DFT results

In experiments on unstrained Pd2Si (P-62m), the volume is 13.94 Å³/atom (diffraction). Fe2P-type Pd2Si (-1.2% uniaxial strain along [1-100]) was studied in PBEsol, where its V/N equals 13.9 A^3/atom.
La2NiZnSb4 (space group P-4m2) (-0.8% biaxial strain in the (110) plane) was studied in PBE, where its V/N equals 25.4 A^3/atom.
When BaZrO3 (Pm-3m) is measured, the volume is 14.73 Å³/atom (diffraction). cubic BaZrO3 was studied in PW91, where its V/N equals 15.2 A^3/atom.
When unstrained CoSi2 (Fm-3m) is measured, the volume is 12.87 Å³/atom (diffraction). Within PET-MAD-S 1.6 (machine-learned potential), fluorite-type CoSi2 (space group Fm-3m) (-1.5% biaxial strain in the (110) plane) is found to have a V/N of 12.2 A^3/atom.
Within LDA, KNaCl2 (space group P-3m1) (+0.75% biaxial strain in the (0001) plane) is found to have a V/N of 24.2 A^3/atom.
Within EAM (force field), TiMoCo4 (space group F-43m) is found to have a V/N of 13.1 A^3/atom.
AlBN2 (space group P3m1) was studied in CHGNet 0.3.0 (machine-learned potential), where its V/N equals 8.2 A^3/atom.
ScOs2 (space group P63/mmc) was studied in PBEsol, where its V/N equals 16.2 A^3/atom.
Within PBEsol, BaSrTi2O6 (space group I4mm) is found to have a V/N of 12.3 A^3/atom.
Within CHGNet 0.3.0 (machine-learned potential), SnGe9Si2 (space group P3m1) (-2.4% biaxial strain in the (0001) plane) is found to have a V/N of 23.7 A^3/atom.
Within GFN1-xTB (tight binding), Ge5Si (space group Imm2) is found to have a V/N of 23.9 A^3/atom.
Within PET-OMat-S (machine-learned potential), Ge7Si3 (space group R3m) (-0.8% biaxial strain in the (10-10) plane) is found to have a V/N of 22.4 A^3/atom.
Experimentally, unstrained Ni2CuSn (Fm-3m) has a volume of 13.05 Å³/atom (diffraction). Ni2CuSn (space group Fm-3m) (-1.2% uniaxial strain along [111]) was studied in PBE, where its V/N equals 13.4 A^3/atom.
Ag6SnBi (space group Pmm2) was studied in PET-MAD-S 1.6 (machine-learned potential), where its V/N equals 19.7 A^3/atom.
InGa3Sb4 (space group R3m) (at 4 GPa) was studied in PET-OMat-S (machine-learned potential), where its V/N equals 29.2 A^3/atom.
Ga2AlP2As (space group P3m1) was studied in GFN1-xTB (tight binding), where its V/N equals 22.4 A^3/atom.
Measurements on unstrained MnS2 (Pa-3) find a volume of 18.76 Å³/atom (diffraction). Within PBEsol, MnS2 (space group Pnma) (-0.8% biaxial strain in the (001) plane) is found to have a V/N of 15.5 A^3/atom.
HfGe (space group Fm-3m) was studied in PET-OMAD-S (machine-learned potential), where its V/N equals 19.3 A^3/atom.
Experimentally, unstrained AgNO2 (Imm2) has a volume of 14.10 Å³/atom (diffraction). AgNO2 (space group Imm2) (+2.4% uniaxial strain along [100]) was studied in rVV10, where its V/N equals 13.8 A^3/atom.
Measurements on unstrained SrTiO3 (Pm-3m) find a volume of 11.85 Å³/atom (diffraction). Within SevenNet-l3i5+D3(BJ) (machine-learned potential), cubic SrTiO3 (space group Pm-3m) (+1% biaxial strain in the (001) plane) is found to have a V/N of 12.2 A^3/atom.
When AgIn2 (I4/mcm) is measured, the volume is 22.17 Å³/atom (diffraction). phi-AgIn2 was studied in LDA, where its V/N equals 21.2 A^3/atom.
As measured, C (R-3m) has a volume of 8.74 Å³/atom (diffraction). Within r2SCAN+rVV10, 3R graphite (C) is found to have a V/N of 8.7 A^3/atom.
In experiments on unstrained SrZrO3 (Pnma), the volume is 13.79 Å³/atom (diffraction). orthorhombic SrZrO3 (space group Pnma) (-2% uniaxial strain along [010]) was studied in r2SCAN, where its V/N equals 13.8 A^3/atom.
Within PBEsol, CoPtCu (space group P3m1) is found to have a V/N of 12.6 A^3/atom.